How well do first-principles methods describe Na6U2Mo4O21 (P-1)?

Volume. Measurements give 14.33 Å³/atom (diffraction). Calculations give 14.12 Å³/atom with DFT (r2SCAN).